(100)-oriented tetragonal Ag2HgSiTe4 surface (space group I-42m), 6.3 Å thick film
functional: PET-MAD-S 1.6 (machine-learned potential)
surface energy: 0.3 J/m^2

rhombohedral TiNbRu4Al2 (space group R-3m)
functional: DFT (r2SCAN)
remark: doubtful: it includes the strain energy of another functional's geometry
formation energy per atom: -0.8 eV per atom

copper, neutral vacancy (VCu), 27-atom cell, μ_i = μ_i(pure element)
functional: DFT (PBE)
formation energy E_f: 0.9 eV
experimental value: Cu (Fm-3m): vacancy formation energy = 1.28 eV (monovacancy)

trigonal NbWSe2Te2 (space group P3m1)
functional: rev-vdW-DF2
unit-cell parameter a: 3.488 Å
c: 13.41 Å

(001)-oriented cubic ruthenium surface (space group Fm-3m), 13.1 Å thick film
functional: DFT (PBE)
vacuum work function: 4.6 eV
experimental value: Ru (P63/mmc): work function = 5.44 eV (single crystal, (001) face)

monoclinic HfTiGeSi3 (space group C2)
functional: DFT (PBE)
DOS within ~0.2 eV of E_F: 0.350 states/eV per atom

Na4SSe (space group P4/mmm), (101) surface, 11.5 Å film
functional: AM05
calculated VBM–CBM gap: 2.4 eV

orthorhombic La2YNbO7 (space group Ama2)
functional: SevenNet-0+D3(BJ) (machine-learned potential)
atomic volume: 14 Å³/atom

AlInGa2O6 (space group R3), Cd substituting for Al, 1 in 4
functional: PBEsol+D3(BJ)
net magnetic moment of the simulation cell (spin only): 1 μB
maximum atom-resolved spin moment: 0.139 μB

(001)-oriented monoclinic Ti6GaAl5 surface (space group C2/m), 5.9 Å thick film
functional: r²SCAN+SOC
remark: doubtful: it includes the strain energy of another functional's geometry
surface energy: 1.9 J/m^2

monoclinic Hf4PtS8Se2 (space group Cm), isolated sheet, 1-layer slab
functional: HSE06@PBE
electron affinity χ: 4.7 eV

triclinic ReWMo2P4As4 (space group P1)
functional: MACE-MPA-0 (machine-learned potential)
bulk modulus K: 158 GPa

orthorhombic GeSi3O8 (space group Immm), Ga incorporated on the Si sublattice (GaSi) (site 1 of 2), on 1 of 9 sublattice sites
functional: MACE-MPA-0 (machine-learned potential)
substitution energy: 3.3 eV

orthorhombic chromium diantimonide (space group Pnnm), Se incorporated on the Sb sublattice (SeSb), on 1 of 16 sublattice sites
functional: DFT (LDA)
remark: not the ground state; doubtful: it includes the strain energy of another functional's geometry
substitution energy: -0.8 eV

BiBr3, sheet
functional: HSEsol
VBM depth below vacuum: 8.0 eV

orthorhombic HfTi3O8 (space group Immm)
functional: DFT (PBEsol)
calculated VBM–CBM gap: 2.0 eV

(100)-oriented orthorhombic HInO2 surface (space group Pmn2_1), 4.9 Å thick film
functional: HSE06@PBE
calculated VBM–CBM gap: 3.1 eV
experimental value: HInO2 (Pmn21): optical gap = 3.7 eV (at an unstated temperature, by diffuse reflectance, on a powder)

(010)-oriented monoclinic TiNbAl6 surface (space group C2/m), 3.8 Å thick film
functional: DFT (PBE)
surface energy: 1.9 J/m^2

monoclinic GeSi3 (space group P2/m), Al incorporated on the Si sublattice (AlSi) (next to 1 Ge and 3 Si), on 1 of 24 sublattice sites
functional: DFT (PBEsol)
calculated maximum bandgap in the neighbourhood of the Fermi energy: 0.234 eV
calculated E_gap (HOMO-LUMO): 0.000 eV

InGaSeTe (space group R3m), sheet, 3 layers
functional: PBE+D3(BJ)
remark: doubtful
VBM depth below vacuum: 5.5 eV

berlinite (AlPO4) (space group P3121)
functional: HSEsol
calculated VBM–CBM gap: 7.5 eV
experimental value: AlPO4 (phase not stated): optical gap = 8.1 eV

(010)-oriented orthorhombic PtNiGe2 surface (space group Pmc2_1), 12.1 Å thick film
functional: DFT (PBE)
average nearest-neighbor distance: 2.420 Å
extent of the slab's atomic coordinates along the surface normal: 10.69 Å
smallest interatomic separation: 2.392 Å

rhombohedral InAlAsBi (space group R3m), Se incorporated on the Bi sublattice (SeBi), x_Se = 25%
functional: BLYP
calculated E_gap (HOMO-LUMO): 0.000 eV

Ba3GaN3, (0001) film, about 8 Å thick (on the ordered crystal's own axes), with In for the outermost Ga
functional: DFT (r2SCAN)
calculated direct gap E_g,dir: 1.090 eV

wurtzite cadmium sulfide, Br incorporated on the S sublattice (BrS), on 1 of 18 sublattice sites
functional: PBE+D3(BJ)
remark: doubtful: it includes the strain energy of another functional's geometry
substitution energy: 0.8 eV

cubic diamond (carbon), (110)-oriented surface, film thickness: 7.5 Å, termination: H
functional: PBE+D3(BJ)
electron affinity χ: 1.1 eV

Cs2PtBr6, (110) film, about 8 Å thick (on the ordered crystal's own axes)
functional: TPSS
VBM depth below vacuum: 6.5 eV

Mg3Zn4O7 (space group R3m), neutral O vacancy (site 4 of 7), 42-atom cell
functional: DFT (PBE)
average outward movement of the atoms coordinating the defect site: -0.067 Å
maximum host-atom displacement: 0.289 Å

Hf2CSn MAX phase (space group P63/mmc), Pb substituting for Sn, 25% Pb
functional: DFT (r2SCAN)
unit-cell parameter a: 3.341 Å
c: 14.41 Å
mean dopant-site bond length (CN = 12): 3.230 Å
ΔV_atom/V_atom: 0.896 %

4H-Ag (space group P63/mmc), (0001) surface, 4.7 Å film
functional: DFT (PBEsol)
remark: doubtful: the k-mesh, or the interpolation on it, may be too coarse
vacuum work function: 4.5 eV
experimental value: Ag (Fm-3m): work function = 4.74 eV

low cristobalite (silica), Ge incorporated on the Si sublattice (GeSi), on 1 of 8 sublattice sites
functional: DFT (PBE)
substitution energy: 3.7 eV

monoclinic Ti2V2CN (space group C2/m)
functional: DFT (PBEsol)
atomic volume: 11 Å³/atom